We ran AMSET without the carriers' screening of phonons (r2SCAN's bands fitted to HSE06's, with spin-orbit coupling) on orthorhombic Mg2HgS3 (magnesium mercury sulfide) (space group #36) (temperature: 600, bands: hse06, carriers: electrons, doping: 19) and found that its AMSET-calculated electron mobility μ_e at 600 K is 28 cm²/(V s), its μ_e (AMSET, 600 K, second-best axis) is 29 cm²/(V s), its Fröhlich scattering fraction for electrons in the impurity-free crystal at 600 K is 96 %, its polar optical phonon scattering rate of electrons in the pure crystal at 600 K is 203.2 per ps, its electron drift mobility μ computed using AMSET at a carrier density of 10¹⁹ cm⁻³ and 600 K is 24 cm²/(V s) and its electrical conductivity at an electron concentration of 10¹⁹ cm⁻³ and 600 K (AMSET) is 39 S/cm.
When trigonal Cu2InAlO4 (copper indium aluminum oxide) (space group #164) is calculated with DFT-HSE06, the calculated smallest valence-to-conduction band separation at the same k-point is 3.37 eV.
We ran Boltzmann equation in r2SCAN, with Ge's mass set to 28.1 on monoclinic Na2ZnGeO4 (space group #7) (temperature: 300, grain: 20, mass of: Ge, mass: 28.1) and found that its share of κ_lat due to interband phonon tunnelling at 300 K (r2SCAN, Boltzmann equation, mass substitution on one element) is 5.70 %, its four-phonon contribution to the total scattering rate of heat-carrying phonons at 300 K with one element's mass modified (BTE, r2SCAN) is 10.4 %, its mean free path Λ_50 at which the normalized cumulative κ_lat reaches 0.5 (r²SCAN BTE, one element's mass modified, T = 300 K) is 60.3 nm, its κ_L along a at 300 K (BTE, r2SCAN, one element's mass modified) is 6.40 W/m-K, its b-axis lattice thermal conductivity at 300 K (BTE, r2SCAN) with the atomic mass of one element changed is 5.07 W/m-K and its r²SCAN Boltzmann transport lattice thermal conductivity κ_lat along c at 300 K with an artificial mass for one element is 7.13 W/m-K.
When orthorhombic CuIrO4 (copper iridium oxide) (space group #65) is calculated with DFT-r2SCAN, the D_calc is 8.65 g/cm3, the decomposition energy ΔE_d (compound minus competing phases) is 20 meV/atom, the E_coh per atom is 4.47 eV/atom and the D(E_F) is 0.30 per eV per atom.
When orthorhombic LuInO3 (lutetium indium oxide) (space group #73) is calculated with PBE0, the calculated smallest valence-to-conduction band separation at the same k-point is 4.31 eV, the D_calc is 8.27 g/cm3 and the decomposition energy ΔE_d (compound minus competing phases) is 27 meV/atom. In the lab, LuInO3 (P63cm) shows a density of 8.3 g/cm³.
We ran DFT-r2SCAN on rhombohedral Fe8Al3 intermetallic (space group #166) and found that its volume is 12.1 Å3/atom.
When tetragonal Rb5AuI4 (rubidium gold iodide) (space group #139) (temperature: 300, bands: hse06, carriers: holes, doping: 19) is calculated with phonons at Γ and the response to a field (r2SCAN+rVV10), the AMSET input static dielectric constant ε_0 is 5.0 and the effective PO phonon energy ħω_PO is 12 meV.
When orthorhombic YZr2Sn intermetallic (space group #63) is calculated with DFT-r2SCAN, the formation energy per atom is -0.54 eV/atom.
When monoclinic CuMgInTe3 (copper magnesium indium telluride) (space group #8) is calculated with Boltzmann equation in the hybrid HSE06, the coherence fraction κ_C/κ_L at 300 K (HSE06, BTE) is 0.77 %, the κ_ph anisotropy ratio (max/min, 300 K, HSE06-BTE) is 1.46, the HSE06-BTE phonon thermal conductivity at 300 K, minimised over all directions is 4.78 W/m-K, the mean ratio of phonon linewidth to phonon frequency at 300 K from the Boltzmann equation with HSE06 force constants is 1.56 % and the Tr(κ_ph)/3 at 300 K at the HSE06 level is 5.7 W/m-K.
When Pb2As3O6Br (space group P21/m) is calculated with DFT-HSE06, the calculated smallest valence-to-conduction band separation at the same k-point is 4.38 eV.
When hexagonal Ti3C2As (space group #194) is calculated with r2SCAN with the coupling to phonons, the r2SCAN electronic specific heat coefficient γ, including any spin-orbit correction is 17.49 mJ/(mol K²).
We ran DFT-r2SCAN on hexagonal PrRu3B2 (praseodymium ruthenium boride) (space group #191) and found that its volume is 13.5 Å3/atom. As measured, it has a volume of 13.38 Å³/atom (diffraction).
When orthorhombic YAsTe (space group #62) is calculated with DFT-r2SCAN, the calculated band gap is 0.36 eV.
We ran r2SCAN+D4 on a 3R-GaSe(11-20) slab and found that its γ_surf is 0.83 J m-2.
We ran DFT-r2SCAN on the (01-18) surface of Cs2Ba(TeO3)2 (space group R-3m) and found that its γ_surf is 0.22 J m-2.
We ran r2SCAN+rVV10 on tetragonal CaCuN (calcium copper nitride) (space group #123) and found that its net magnetization is 0.00 μB per atom.